DFT results

We ran HISS on tetragonal ZnPd₂Ti in P4/mmm, tetragonal and found that its calculated band-gap energy is 0.00 eV.
We ran optB88-vdW on orthorhombic RhIrSr in Imma, orthorhombic (remark: doubtful: it includes the strain energy of another functional's geometry) and found that its heat of formation is -0.38 eV per atom.
We ran PBEsol on cubic PtYSb in F-43m, cubic (-1.5% uniaxial strain along [111]) and found that its calculated band-gap energy is 0.32 eV. Experimentally, unstrained PtYSb (F-43m) has a band gap of 0.16 eV (high-temperature resistivity).
We ran M05-2X on orthorhombic SnGeSi₄ in Imm2, orthorhombic (at 1 GPa) and found that its calculated minimum direct energy gap is 2.659 eV.
We ran HSE06 on tetragonal RuMo₂Ti in I4/mmm, tetragonal and found that its density of electronic states g(E) within roughly 0.2 eV on either side of the Fermi level is 0.287 states/eV per atom.
When orthorhombic GaAu in Pnma, orthorhombic is calculated with HSE06 (remark: doubtful: it relaxed to a cell whose proportions differ from the given one's by over 8%; without LO-TO splitting), the maximum zone-center phonon frequency (no LO-TO splitting) is 201 cm^-1.
We ran r2SCAN on monoclinic NiRh₄ in C2/m, monoclinic (remark: doubtful) and found that its atomic volume is 13.2 Å3/atom.
We ran rVV10 on Sn3Se4TeS in Cm and found that its atomic volume is 27.6 Å3/atom.
When orthorhombic ordered ZrS₁.₅Te₀.₅ in Pmn2₁, orthorhombic is calculated with rVV10, the Voigt–Reuss–Hill shear modulus is 15.38 GPa, the Hill Young's modulus EH is 39.53 GPa and the νH is 0.285.
We ran r2SCAN on rhombohedral Hf₂CS in R-3m, rhombohedral (on the lattice of Hf2CSe) and found that its density of electronic states g(E) within roughly 0.2 eV on either side of the Fermi level is 0.308 states/eV per atom, its average vF is 3.924 10⁵ m/s, its polarization-averaged intraband plasma energy is 3.014 eV, its in-plane Drude plasma frequency is 3.623 eV and its basal-plane ρλ is 16.12 10⁻¹⁶ Ω m².
We ran HLE16 on trigonal ordered Hg₀.₃₇₅Zn₀.₆₂₅S₀.₈₇₅Se₀.₁₂₅ in P3m1, trigonal and found that its CBM effective mass is 0.27 mₑ.
When monoclinic PtVGe in P2₁/m, monoclinic (+3% biaxial strain in the (100) plane) is calculated with PBEsol, the lowest zone-center optical phonon frequency (negative if imaginary) is 84.92 cm^-1.
We ran r2SCAN on GaAl3N3P in Amm2 (-1.5% uniaxial strain along [010], other dimensions held) and found that its mean distance to the closest neighbouring atom is 1.975 Å, its shortest center-to-vertex distance in the P coordination polyhedron is 2.164 Å and its maximum first-shell bond length around phosphorus is 2.206 Å.
When orthorhombic MgB₂O₄ in Cccm, orthorhombic is calculated with HSE06, the CBM effective mass is 0.59 mₑ.
When tetragonal VGeAs in I4mm, tetragonal is calculated with LDA, the heat of formation is -0.27 eV per atom.
We ran PET-OMat-S (machine-learned potential) on monoclinic TlSeS in P2₁/c, monoclinic and found that its compression modulus is 19 GPa.